Calculated properties

Within PET-MAD-S 1.6 (machine-learned potential), Si₅C₃Ge₂ (P3m1, No. 156) (remark: without LO-TO splitting) is found to have a highest zone-center phonon frequency of 849 cm⁻¹. Mg₅HgO₆ (C2/m, No. 12) was studied in MACE-MPA-0 (machine-learned potential) (remark: without LO-TO splitting), where its highest zone-center phonon frequency equals 570 cm⁻¹. Ta₄CN (P312, No. 149) was studied in PET-OMat-S (machine-learned potential) (remark: without LO-TO splitting), where its highest zone-center phonon frequency equals 658 cm⁻¹. ordered Cd₀.₅Zn₀.₅Se (P3m1, No. 156) (cell parameters taken from CdZnS₂) was studied in Stillinger-Weber (force field) (remark: without LO-TO splitting), where its highest zone-center phonon frequency equals 357 cm⁻¹. Within DFT (PBE), Zn2SSe (P3m1) (+0.75% uniaxial strain along [11-20]) (remark: without LO-TO splitting) is found to have a highest zone-center phonon frequency of 284 cm⁻¹. Within PET-MAD-S 1.6 (machine-learned potential), chalcopyrite zinc tin antimonide (remark: without LO-TO splitting) is found to have a highest zone-center phonon frequency of 204 cm⁻¹. WAsO₅ (Pnma, No. 62) was studied in PET-MAD-S 1.6 (machine-learned potential) (remark: without LO-TO splitting), where its highest zone-center phonon frequency equals 944 cm⁻¹. Within DFT (PBEsol), MoAg (Pmma, No. 51) (remark: without LO-TO splitting) is found to have a highest zone-center phonon frequency of 207 cm⁻¹. RuCo₂NiSi₈ (P4/mmm, No. 123) was studied in GFN1-xTB (tight binding) (remark: doubtful: it relaxed to a cell whose proportions differ from the given one's by over 8%; without LO-TO splitting), where its highest zone-center phonon frequency equals 416 cm⁻¹. Within DFT (PBE), KNaSbNbO6 (F-43m) (+3% biaxial strain in the (110) plane) (remark: without LO-TO splitting) is found to have a highest zone-center phonon frequency of 793 cm⁻¹. Within PET-OMAD-S+D3(BJ) (machine-learned potential), ordered MoS₁.₅Se₀.₅ (P3m1, No. 156) (+1.2% [112̄0]/[0001] shear strain) (remark: without LO-TO splitting) is found to have a highest zone-center phonon frequency of 461 cm⁻¹. Within PBE+D3(BJ), LiSe2NbO7 (Cmcm) (remark: without LO-TO splitting) is found to have a highest zone-center phonon frequency of 909 cm⁻¹. Within r2SCAN meta-GGA, B3P2As (I-4m2) (-1% uniaxial strain along [100]) (remark: without LO-TO splitting) is found to have a highest zone-center phonon frequency of 799 cm⁻¹. Within DFT (PBE), a sheet of HfSSe (+1.6% uniaxial strain along a shortest lattice vector) (remark: without LO-TO splitting) is found to have a highest zone-center phonon frequency of 303 cm⁻¹. Within MACE-MPA-0 (machine-learned potential), Mg₂ScNbO₆ (P4/mmm, No. 123) (remark: without LO-TO splitting) is found to have a highest zone-center phonon frequency of 796 cm⁻¹. Within r2SCAN meta-GGA, cubic silver oxide (Pn3̄m, No. 224) (remark: without LO-TO splitting) is found to have a highest zone-center phonon frequency of 550 cm⁻¹. Experimentally, it has a highest zone-centre phonon of 540 cm⁻¹ (powder, 300 K, far-infrared absorption). Within PET-MAD-S 1.6 (machine-learned potential), Cd2Zn2Se3Te (Pmm2) (+2.4% shear strain between [001] and [010]) (remark: without LO-TO splitting) is found to have a highest zone-center phonon frequency of 207 cm⁻¹. Within DFT (PBEsol), IrSb3 (Im-3) (-2.4% uniaxial strain along [111]) (remark: without LO-TO splitting) is found to have a highest zone-center phonon frequency of 219 cm⁻¹. SbGa₃N₂AsP (Cm, No. 8) was studied in MACE-MPA-0 (machine-learned potential) (remark: without LO-TO splitting), where its highest zone-center phonon frequency equals 396 cm⁻¹. Li₂SrSnS₄ (I4̄2m, No. 121) (P = 3 GPa) was studied in DFT (PBEsol) (remark: without LO-TO splitting), where its highest zone-center phonon frequency equals 414 cm⁻¹. Within CHGNet 0.3.0 (machine-learned potential), ScAl₃C₃ (P6₃/mmc, No. 194) (-0.5% [0001] uniaxial strain) (remark: without LO-TO splitting) is found to have a highest zone-center phonon frequency of 702 cm⁻¹. NiCu₂Zn (P4/mmm, No. 123) (+3% [001] uniaxial strain) was studied in PET-OMAD-S (machine-learned potential) (remark: without LO-TO splitting), where its highest zone-center phonon frequency equals 259 cm⁻¹. ordered Sn₀.₅Si₀.₅C₄ (Cm, No. 8) was studied in DFT (PBEsol) (remark: without LO-TO splitting), where its highest zone-center phonon frequency equals 1119 cm⁻¹. Within DFT (PBE), a two-dimensional crystal of MoSeTe (in-plane εxx = εyy = +4.8%) (remark: without LO-TO splitting) is found to have a highest zone-center phonon frequency of 300 cm⁻¹. ZrZn3 (Pm-3m) was studied in DFT (PBE) (remark: without LO-TO splitting), where its highest zone-center phonon frequency equals 211 cm⁻¹. wurtzite aluminum arsenide (P6₃mc, No. 186) was studied in GFN1-xTB (tight binding) (remark: without LO-TO splitting), where its highest zone-center phonon frequency equals 343 cm⁻¹. Experiment gives AlAs (zinc blende, F-43m) a highest zone-centre phonon of 363 cm⁻¹ (Raman). alpha-sodium disulfide (P6̄2m, No. 189) (P = 0.5 GPa) was studied in PET-OMAD-S (machine-learned potential) (remark: without LO-TO splitting), where its highest zone-center phonon frequency equals 466 cm⁻¹. Experiment gives NaS (P63/mmc) at ambient pressure a highest zone-centre phonon of 450 cm⁻¹ (powder, Raman). TiMo (Pm3̄m, No. 221) was studied in SevenNet-0 (machine-learned potential) (remark: without LO-TO splitting), where its highest zone-center phonon frequency equals 154 cm⁻¹. Sc2Ni2N3Br3 (P-6m2) was studied in PET-OMat-S (machine-learned potential) (remark: without LO-TO splitting), where its highest zone-center phonon frequency equals 425 cm⁻¹. Within PET-OMAD-S (machine-learned potential), YTaAg₃Ga₃ (P4̄m2, No. 115) (remark: without LO-TO splitting) is found to have a highest zone-center phonon frequency of 202 cm⁻¹. 2H-tungsten ditelluride was studied in DFT-LDA (remark: without LO-TO splitting), where its highest zone-center phonon frequency equals 244 cm⁻¹. 2H-tungsten diselenide (P6₃/mmc, No. 194) was studied in PBE+D3(BJ) (remark: without LO-TO splitting), where its highest zone-center phonon frequency equals 306 cm⁻¹. Measurements on it find a highest zone-centre phonon of 310 cm⁻¹ (resonant Raman scattering).